Computed values

- Hg2I6Mn [P2/c]: r2SCAN+U+rVV10 cell volume per atom 40 Å³/atom
- PbSnMo2S6 [P1]: r2SCAN+rVV10 E_form -0.8 eV atom⁻¹
- B2CrFeO6 [R32]: r2SCAN+rVV10 maximum local magnetic moment 3.93 μB, magnetisation μ0M 0.00 T, min(E_non-FM) − EFM -95 meV per magnetic atom
- BBeNb [P-6m2]: PBEsol, harmonic lowest zone-centre optic phonon wavenumber calculated with PBEsol (negative when imaginary) 409 cm-1, PBEsol wavenumber of the highest mode at q = 0 with no LO-TO correction 830 cm-1, PBEsol frequency of the softest cell-doubling mode (negative values denote imaginary modes) 200 cm-1, PBEsol minimum phonon frequency ω_min (negative if imaginary, otherwise set to 0) 0 cm-1, PBEsol highest phonon frequency ω_max 859 cm-1, PBEsol mean phonon frequency ⟨ω⟩ 490 cm-1
- K2MgS4Si [I-42m]: r2SCAN+rVV10 E_form -1.4 eV atom⁻¹
- Cr2FeMnO8 [Pmma]: r2SCAN+U mass per unit volume 3.80 g/cc, energy relative to competing phases 81 meV per atom
- Lu2Po2Te [R-3m]: HSE06+D3 total magnetic moment per atom 0.0 μB/atom
- BiHgIO2 [P4mm]: r2SCAN+rVV10 cell volume per atom 23 Å³/atom
- ClNaO4 [I-42m]: DFT (r2SCAN) total magnetic moment per atom 0.0 μB/atom
- NaHF2 [I4/m]: DFT (PBE) cell volume per atom 18 Å³/atom; vs observed: NaHF2 (R-3m): volume 11.98 Å³/atom (diffraction)
- Mn2PdO4 [Imma]: DFT (r2SCAN) mass per unit volume 5.89 g/cc, energy relative to competing phases 261 meV per atom, energy of cohesion 4.59 eV atom⁻¹, total DOS at the Fermi energy 0.13 per eV per atom
- BiNi2Y5 [I4/mcm], element: F: DFT (r2SCAN) magnitude of ΔV per incorporated F atom 5.9 Å^3
- scheelite-type AgO4Re: hybrid DFT (HSE06) calculated minimum direct energy gap 3.74 eV
- stannite Cu2CdSiTe4 [I-42m]: r2SCAN+rVV10 E_form -0.2 eV atom⁻¹
- CeCo3P2 [P6/mmm]: DFT (r2SCAN) (remark: the magnetic order is undecided) maximum local magnetic moment 0.90 μB, magnetisation μ0M 0.10 T, unsigned degree of spin polarisation at EF 52 %
- BeO3Ti2 [P-62m]: r2SCAN+U mass per unit volume 4.29 g/cc, energy relative to competing phases 252 meV per atom
- CsCl-type LiAu [Pm-3m]: DFT (PBE) E_form -0.5 eV atom⁻¹
- ordered Rb1.5Na0.5I [P-3m1]: hybrid DFT (HSE06) calculated E_gap 0.0 eV
- Na2CuAuBr6 [Cm]: hybrid DFT (HSE06) calculated minimum direct energy gap 0.36 eV
- Cs2VF4 [I4/mmm]: r2SCAN+U cell volume per atom 19 Å³/atom
- BaGdH6Rb [Pmn2_1]: DFT (r2SCAN) total magnetic moment per atom 0.0 μB/atom
- BaBr4Ge [P2_1]: r2SCAN+rVV10 cell volume per atom 32 Å³/atom
- B2 RhZr: DFT (PBE) calculated E_gap 0.0 eV; vs observed: RhZr (phase not stated): band gap 0 eV (a metal, no gap)
- Ge2HoRu4V2 [P4/mmm]: DFT (PBE) E_form -0.5 eV atom⁻¹